* Rb2PdH6 (Fm-3m), -1.6% uniaxial strain along [110]: DFT (r2SCAN) mean atomic volume 17.1 Å³ per atom
* TiZn3Zr4 (P4/mmm, #123): DFT (r2SCAN) (remark: doubtful: it relaxed to a cell whose proportions differ from the given one's by over 8%) mean atomic volume 18.9 Å³ per atom
* Cr4Ga (I4/m, #87): hybrid DFT (HSE06) mean atomic volume 11.7 Å³ per atom
* AgScSe2 (P-421m, #113): PET-OMat-S (machine-learned potential) mean atomic volume 22.1 Å³ per atom
* beta-GeO8P2Sr, under uniaxial strain of -0.5% in the [010] direction: DFT (r2SCAN) mean atomic volume 12.2 Å³ per atom [expt.: unstrained GeO8P2Sr (C2/c): volume = 12.17 Å³/atom (293 K, diffraction)]
* BaLa2ZnTe5 (I4/mcm): PET-MAD-S 1.6 (machine-learned potential) mean atomic volume 33.5 Å³ per atom
* HgO3Ti (R-3, #148): DFT (r2SCAN) mean atomic volume 12.4 Å³ per atom
* ordered AlP0.25As0.75 (R3m, #160), (0001) in-plane biaxial strain of +2%: MS-PBEl mean atomic volume 23.4 Å³ per atom
* Nb4Au (Fmmm): r2SCAN+SOC mean atomic volume 17.7 Å³ per atom
* LaNi2P2 (I4/mmm), -1% biaxial strain in the (001) plane: DFT (LDA) mean atomic volume 14.6 Å³ per atom [expt.: unstrained LaNi2P2 (I4/mmm): volume = 15.47 Å³/atom (diffraction)]
* LiVTe2 (P63/mmc), +2% biaxial strain in the (0001) plane: DFT (r2SCAN) mean atomic volume 22.3 Å³ per atom
* CsRbThBaS4 (P2/m): DFT (r2SCAN) mean atomic volume 33.2 Å³ per atom
* CoHf2N (Cmcm, #63): r2SCAN+rVV10 mean atomic volume 13.7 Å³ per atom
* Ag2KO4P (I-42m, #121): DFT (r2SCAN) mean atomic volume 14.4 Å³ per atom
* lithium niobite (LiNbO2), under uniaxial strain of -3% in the [11-20] direction: r2SCAN+D3(BJ)-ATM mean atomic volume 9.3 Å³ per atom [expt.: unstrained LiNbO2 (P63/mmc): volume = 9.66 Å³/atom (diffraction)]
* GaTi3Zn2 (P4/mmm, #123), (001) in-plane biaxial strain of +1.5%: DFT (r2SCAN) mean atomic volume 15.4 Å³ per atom